| Formula | Symmetry | Case | Method | Remark | Result | lab value |
|---|---|---|---|---|---|---|
| cubic Ba6N2AsP | Fm-3m | - | HSEsol | doubtful: it includes the strain energy of another functional's geometry | ΔH_mix relative to Ba3NAs (Pm-3m) and Ba3NP (Pm-3m) 0.446 meV atom⁻¹ | - |
| trigonal PtCu | P3m1 | Co at the Cu position (site 2 of 3), 16.7% Co doping | LDA | - | electronic DOS in a window of about ±0.4 eV centered on the Fermi energy 0.735 states/eV per atom; spin polarization near EF -21.84 %; total spin magnetic moment of the cell 2.12 Bohr magnetons; largest atomic spin magnetic moment 1.695 Bohr magnetons | - |
| tetragonal InAlSb2 | P-4m2 | - | TPSS | - | atomic volume 32.7 Å^3/atom | - |
| MoRu4 | P-6m2 | Co substituting for Ru (site 3 of 5), 12.5% Co | PBEsol | - | cell length a 2.701 angstrom; cell length c 21.31 angstrom; average distance from the impurity site to the 12 nearest atoms 2.617 angstrom; relative change in mean atomic volume -1.824 % | - |
| orthorhombic ZrSnS4 | Imma | neutral S monovacancy (next to 1 Sn and 2 Zr), vs. pure elements, 24 atoms/cell | PBE | doubtful: it includes the strain energy of another functional's geometry | E_form 1.49 eV | - |
| rock-salt SnSe | Fm-3m | (110) surface, 8.4 Å film | PBEsol | - | surface energy γ 0.32 J/m^2 | - |
| rhombohedral InBP2(11-20) | R3m | slab thickness = 3.7 Å | PET-MAD-S 1.6 (machine-learned potential) | - | surface energy γ 0.24 J/m^2 | - |
| InSb(110) | - | slab thickness = 11.5 Å | PBEsol | - | valence band maximum below the vacuum level 4.54 eV | ionisation energy 4.77 eV (single crystal, (110) face, 300 K, p-type, 5e14 cm-3, photoelectric emission) |
| β-MoSi2(0001) | P6222 | slab thickness = 11.0 Å | PET-MAD-S 1.6 (machine-learned potential) | - | surface energy γ 1.88 J/m^2 | - |
| hexagonal Ca3BAsO3 | P63/mmc | neutral Ca monovacancy (6-fold site), supercell size: 48 atoms | PBE | - | average outward displacement of the defect's nearest neighbors 0.127 angstrom; largest displacement magnitude among host-lattice atoms 0.220 angstrom | - |
| orthorhombic CaMnO3 | Pnma | - | PBEsol | not the ground state | formation enthalpy -2.40 eV per atom | formation enthalpy -1238 kJ/mol (powder) |
| cinnabar HgTe(10-10) | - | slab thickness = 10.9 Å | PBE | - | conduction band minimum below the vacuum level 4.21 eV | HgTe (F-43m): electron affinity 5.5 eV |
| monoclinic HfPtS2Se2 | Pm | - | r2SCAN+D3(BJ) | - | average layer spacing d_avg 5.954 angstrom | - |
| zinc-blende SnGe | - | - | LDA | - | atomic volume 27.6 Å^3/atom | - |
| pyrochroite H2MnO2 | P-3m1 | 2D slab, 3L | HSE06 | not the ground state | largest atomic spin magnetic moment 4.610 Bohr magnetons | - |
| ScAlCTe | R3m | (11-20) surface, 7.6 Å film | MACE-MPA-0 (machine-learned potential) | - | surface energy γ 0.47 J/m^2 | - |
| hexagonal La2O3 | P-3m1 | (0001) surface, 6.0 Å film | PBEsol | - | calculated band gap Eg 3.91 eV | bulk La2O3 (P-3m1): band gap 5.7 eV |
| orthorhombic Zn3SeTe2 | Cmc21 | neutral Te monovacancy (site 2 of 2), vs. pure elements, 24 atoms/cell | PBEsol | doubtful: it includes the strain energy of another functional's geometry | E_form 3.12 eV | - |
| cubic Ag3Pb | Fm-3m | - | SevenNet-l3i5 (machine-learned potential) | - | max. Γ phonon freq. (computed cell) 93.45 1/cm | - |
| Cu | - | (001)-cut slab, around 11 angstroms thick, outermost copper swapped out for platinum | PBEsol | doubtful | electronic DOS in a window of about ±0.2 eV centered on the Fermi energy 0.638 states/eV per atom | - |
| M'-LuTaO4 | P2/c | (010) surface, 5.4 Å film | r²SCAN | - | calculated band gap Eg 5.19 eV | - |
| orthorhombic NbMo(100) | Cmmm | slab thickness = 6.4 Å | SevenNet-0 (machine-learned potential) | - | surface energy γ 2.78 J/m^2 | - |
| rhombohedral SrAg4Sb2 | R-3m | Cd at the Ag position (14-fold site), 6.25% Cd doping | PBEsol | - | electronic DOS in a window of about ±0.4 eV centered on the Fermi energy 0.185 states/eV per atom | - |
| tetragonal NiCu2Li | P4/mmm | Mg at the Li position, 1-in-8 replacement | PBE | - | electronic DOS in a window of about ±0.4 eV centered on the Fermi energy 0.444 states/eV per atom | - |